formula, space group, case, lab value, functional, remark, result
OSSb2Se, No. 12, "neutral Se vacancy, 30-atom cell", -, HSE06+D3(BJ), -, calculated widest band gap in the vicinity of the Fermi level 1.298 eV; calculated energy gap between occupied and unoccupied states 1.298 eV
Li4H4Zn4C4SeO15, No. 8, -, -, HSE12, -, calculated widest band gap in the vicinity of the Fermi level 4.797 eV; calculated energy gap between occupied and unoccupied states 4.797 eV
SbSeI, Pnma, "Te substituting for I, 25% Te", "undoped SbSeI (SbSI type, Pnma): band gap 1.61 eV", LDA, -, calculated widest band gap in the vicinity of the Fermi level 0.906 eV; calculated energy gap between occupied and unoccupied states 0.000 eV
β-Li3O4P, -, -, "Li3O4P (Pnma): optical gap 8.37 eV (single crystal, 78 K, optical absorption edge at K = 100 cm-1)", PBEsol, -, calculated widest band gap in the vicinity of the Fermi level 5.952 eV; calculated energy gap between occupied and unoccupied states 5.952 eV
AlO3Sc perovskite, No. 62, "H-for-O substitution (site 1 of 2), 1 in 24", -, HSE06, -, calculated widest band gap in the vicinity of the Fermi level 5.325 eV; calculated energy gap between occupied and unoccupied states 1.051 eV; cell spin magnetic moment 1 μ_B; largest on-site spin moment 0.477 μ_B
Cd5SSe4, No. 119, "Ga-for-Cd substitution (site 2 of 3), 1 in 15", -, PBEsol, doubtful: it relaxed to a cell whose proportions differ from the given one's by over 8%, calculated widest band gap in the vicinity of the Fermi level 0.457 eV; calculated energy gap between occupied and unoccupied states 0.000 eV
Cs2Cu2SSe, No. 38, -, -, HSE06, -, calculated widest band gap in the vicinity of the Fermi level 2.763 eV; calculated energy gap between occupied and unoccupied states 2.763 eV
Zn3In2Ge3N8, Pm, "neutral N vacancy (site 6 of 8), 32-atom cell", -, vdW-DF2, doubtful, calculated widest band gap in the vicinity of the Fermi level 0.715 eV
Hf3PtS4Se4, No. 8, -, -, B3LYP, -, calculated widest band gap in the vicinity of the Fermi level 1.720 eV; calculated energy gap between occupied and unoccupied states 1.720 eV
Cd4STe3, No. 31, "Zn-for-Cd substitution (site 3 of 3), 1 in 16", -, HSE06, -, calculated widest band gap in the vicinity of the Fermi level 1.597 eV; calculated energy gap between occupied and unoccupied states 1.597 eV
Ge13Si, R3, "P substituting for Ge (site 1 of 5), 7.69% P", -, HSE06, -, calculated widest band gap in the vicinity of the Fermi level 0.683 eV; calculated energy gap between occupied and unoccupied states 0.000 eV
Cd4S3Te, No. 115, "neutral Te vacancy, 32-atom cell", -, r²SCAN+rVV10, -, calculated widest band gap in the vicinity of the Fermi level 1.110 eV; calculated energy gap between occupied and unoccupied states 1.110 eV
Ba2O7Si2Zn, No. 15, -, -, AM05, -, calculated widest band gap in the vicinity of the Fermi level 4.267 eV; calculated energy gap between occupied and unoccupied states 4.267 eV
UPbO4, Pbcm, -, -, HISS, -, calculated widest band gap in the vicinity of the Fermi level 4.040 eV; calculated energy gap between occupied and unoccupied states 4.040 eV
InTaO4, I41md, "neutral O vacancy (next to 1 In and 2 Ta), 24-atom cell", -, RS-DDH, -, calculated widest band gap in the vicinity of the Fermi level 2.700 eV; calculated energy gap between occupied and unoccupied states 2.700 eV
LiCa3SbO6, R-3c, "Zn substituting for Ca, 1 in 12", -, HSEsol, -, calculated widest band gap in the vicinity of the Fermi level 4.904 eV; calculated energy gap between occupied and unoccupied states 4.904 eV
B-Nb2O5, C2/c, -, "Nb2O5 (orthorhombic, Pbam): band gap 3.5 eV", HSE06, -, calculated widest band gap in the vicinity of the Fermi level 4.074 eV; calculated energy gap between occupied and unoccupied states 4.074 eV
Pt2SSe, No. 115, -, -, HSE06, -, calculated widest band gap in the vicinity of the Fermi level 1.433 eV; calculated energy gap between occupied and unoccupied states 1.433 eV
monoclinic O4SiSr2, -, "Rh-for-Sr substitution (17-fold site), 1 in 8", -, HSE06, -, calculated widest band gap in the vicinity of the Fermi level 2.711 eV; calculated energy gap between occupied and unoccupied states 2.711 eV; cell spin magnetic moment 3 μ_B; largest on-site spin moment 2.157 μ_B
AlAsInSb, No. 31, "neutral In vacancy, 32-atom cell", -, HSE06, "doubtful: the run may have ended in a false, metastable or unconverged electronic or spin state", calculated widest band gap in the vicinity of the Fermi level 0.758 eV; cell spin magnetic moment 0.499 μ_B; largest on-site spin moment 0.362 μ_B
LiO6ScSi2 clinopyroxene, No. 15, -, -, HSE06, -, calculated widest band gap in the vicinity of the Fermi level 7.107 eV; calculated energy gap between occupied and unoccupied states 7.107 eV
ScZn2SbO6, R3, -, -, M06, -, calculated widest band gap in the vicinity of the Fermi level 5.322 eV; calculated energy gap between occupied and unoccupied states 5.322 eV
KF, Pm-3m, -, KF (Fm-3m): band gap 10.8 eV, HSE06, -, calculated widest band gap in the vicinity of the Fermi level 8.856 eV; calculated energy gap between occupied and unoccupied states 8.856 eV
KInCl3, R-3, "Ga substituting for In (site 2 of 2), 1 in 8", -, LDA, -, calculated widest band gap in the vicinity of the Fermi level 2.035 eV; calculated energy gap between occupied and unoccupied states 2.035 eV
N5S5Cl, C2/c, "P substituting for N (site 1 of 3), 1 in 20", -, r²SCAN0, -, calculated widest band gap in the vicinity of the Fermi level 2.917 eV; calculated energy gap between occupied and unoccupied states 2.917 eV
Al5As4Sb, No. 8, "Te-for-As substitution (site 2 of 4), 1 in 20", -, LAK, -, calculated widest band gap in the vicinity of the Fermi level 1.662 eV; calculated energy gap between occupied and unoccupied states 0.000 eV
β-OsP4, -, "S-for-P substitution (site 4 of 6), 1 in 36", "undoped OsP4 (h, triclinic, P-1): band gap 0.6 eV (powder, 450 to 500 K, thermal gap, twice the resistivity activation energy, resistivity vs temperature)", revM06, doubtful, calculated widest band gap in the vicinity of the Fermi level 2.490 eV
Cd3S5Se3Zn5, No. 6, "Bi-for-Se substitution (next to 3 Cd and 1 Zn), 1 in 6", -, HSE06, doubtful, calculated widest band gap in the vicinity of the Fermi level 0.340 eV; cell spin magnetic moment 0.000 μ_B; largest on-site spin moment 0.000 μ_B
stannite Cu2GeSe4Zn, -, -, Cu2GeSe4Zn (tetragonal): band gap 1.63 eV, PBE0, doubtful, calculated widest band gap in the vicinity of the Fermi level 1.473 eV
Fr5HF4, I4/m, "neutral Fr vacancy (next to 4 F and 2 H), 30-atom cell", -, HSE06, -, calculated widest band gap in the vicinity of the Fermi level 3.406 eV; calculated energy gap between occupied and unoccupied states 0.353 eV; cell spin magnetic moment 1 μ_B; largest on-site spin moment 0.408 μ_B
beta-GaS, -, -, "band gap 2.59 eV (beta polytype, hexagonal, 77 K)", LDA, -, calculated widest band gap in the vicinity of the Fermi level 1.464 eV; calculated energy gap between occupied and unoccupied states 1.464 eV
Hg2SeTe3Zn2, No. 156, -, -, HSE06, -, calculated widest band gap in the vicinity of the Fermi level 0.312 eV; calculated energy gap between occupied and unoccupied states 0.312 eV